MACE-MPA-0 (machine-learned potential) gives Pb4MgSe5 (space group R-3m, #166) a bulk modulus of 47 GPa.
PET-MAD-S 1.6 (machine-learned potential) gives ZnAg2Br2I2 (space group P1, #1) a bulk modulus of 16 GPa.
MACE-MPA-0 (machine-learned potential) predicts that titanium dioxide-II (space group Pbcn, #60) has a bulk modulus of 188 GPa. Experiment gives it a bulk modulus of 258 GPa (powder).
PET-OMat-S (machine-learned potential) predicts that VMoCr2N4 (space group P3m1, #156) (ordered P3m1 structure with 4% unlike-atom pairs) has a bulk modulus of 296 GPa.
PET-MAD-S 1.6+D3(BJ) (machine-learned potential) predicts that MgNa2GeS4 (space group I-42m, #121) has a bulk modulus of 37 GPa.
DFT-PBEsol gives magnesium nitride (space group P6_3/mmc, #194) a bulk modulus of 113 GPa.
SevenNet-0 (machine-learned potential) predicts that Cu3Pt2 (space group I4/mmm, #139) has a bulk modulus of 171 GPa.
DFT-PBEsol predicts that SrSe2 (space group Pnma, #62) has a bulk modulus of 43 GPa.